Computed values

cubic MnGa12(001) (space group Im-3), 11.2 Å film by HSE12s → computed electronic band gap 0.00 eV
orthorhombic LaZn4(110) (space group Cmcm), 21.3 Å film by hybrid DFT (HSE06) → computed electronic band gap 0.00 eV
orthorhombic KSrCaBiO5 (space group Imm2) by hybrid DFT (HSE06) → computed electronic band gap 2.95 eV
LaSbO4 (space group C2/c), (001) surface, 4.1 Å film by DFT (r2SCAN) → computed electronic band gap 2.75 eV
orthorhombic BaCu2Al(010) (space group Pmmn), 13.9 Å film by r2SCAN+D4 → computed electronic band gap 0.00 eV
rhombohedral potassium trifluorostannate(II) (space group R-3) by hybrid DFT (HSE06) → computed electronic band gap 4.94 eV
tetragonal K2TlVSe4 (space group I-42m) by DFT-PBEsol → computed electronic band gap 1.18 eV
monoclinic Ni3Cu (space group C2/m) by HISS → computed electronic band gap 0.00 eV
rhombohedral sodium azide(10-10) (space group R-3m), 8.4 Å film by hybrid DFT (HSE06) → computed electronic band gap 2.86 eV
NiAuSn2 (space group Pmmn) by SCAN+rVV10 → computed electronic band gap 0.00 eV
orthorhombic Sc3Se2S(100) (space group Immm), 7.5 Å film by hybrid DFT (HSE06) → computed electronic band gap 0.00 eV
half-Heusler HfRuSb by hybrid DFT (HSE06) → computed electronic band gap 0.00 eV
Ca2CuO3 (space group Immm) by PBEsol+U → computed electronic band gap 0.00 eV; vs lab value: band gap = 1.7 eV (electron spectroscopy)
Cu6ZnCdSn4O12 (space group I4mm) by vdW-DF2 → computed electronic band gap 0.00 eV
CsBiSSe (space group R3m) by r2SCAN+rVV10 → computed electronic band gap 1.42 eV
tetragonal PtNi2Cu5(100) (space group I4/mmm), 5.4 Å film by HISS → computed electronic band gap 0.00 eV
Ca2MgRh3, slab model of the (10-10) surface, about 10 Å thick (on the ordered crystal's own axes), with Sr for the outermost Ca by hybrid DFT (HSE06) → computed electronic band gap 0.00 eV
trigonal TaNbW4(10-10) (space group P-3m1), 11.7 Å film by DFT (LDA) → computed electronic band gap 0.00 eV
orthorhombic ScZr2In3 (space group Cmmm) by HSE12+SOC → computed electronic band gap 0.00 eV
Mg3PtPd2 (space group P4/mmm), (101) surface, 11.5 Å film by vdW-DF-cx → computed electronic band gap 0.00 eV
orthorhombic TaNbW6(100) (space group Imm2), 7.9 Å film by BEEF-vdW → computed electronic band gap 0.00 eV
MgZrSb, (100) film, about 11 Å thick (on the ordered crystal's own axes), with Zn for the outermost Mg by DFT (r2SCAN) → computed electronic band gap 0.00 eV
CaGeO3 perovskite (space group Pnma), (001) surface, 5.3 Å film by HISS → computed electronic band gap 4.95 eV
Ta12Cr (space group R-3m), (10-11) surface, 4.6 Å film by DFT (r2SCAN) → computed electronic band gap 0.00 eV
VBiO3 (space group Pnma), (100) surface, 8.4 Å film by hybrid DFT (HSE06) → computed electronic band gap 1.92 eV
tetragonal zirconium trialuminide(100), 6.0 Å film by DFT (r2SCAN) → computed electronic band gap 0.00 eV; vs lab value: bulk ZrAl3 (tetragonal, I4/mmm): band gap = 0 eV (a metal, no gap)
Ba3Au2Ge4, slab model of the (001) surface, about 9 Å thick (on the ordered crystal's own axes), with La for the outermost Ba by HSE03 → computed electronic band gap 0.00 eV
Cu2In2TeSeS2 (space group P1) by hybrid DFT (HSE06) → computed electronic band gap 0.46 eV
cubic TiCrIrZn(110) (space group F-43m), 8.5 Å film by DFT (r2SCAN) (remark: doubtful) → computed electronic band gap 0.00 eV
monoclinic Si2GeSn (space group P2/m) by DFT-PBEsol → computed electronic band gap 0.00 eV
tetragonal PtPd4Cu4 (space group I4/mmm) by r2SCAN+rVV10 → computed electronic band gap 0.00 eV
sodium gallate, slab model of the (010) surface, about 7 Å thick, with Ag for the outermost Na by HISS → computed electronic band gap 3.32 eV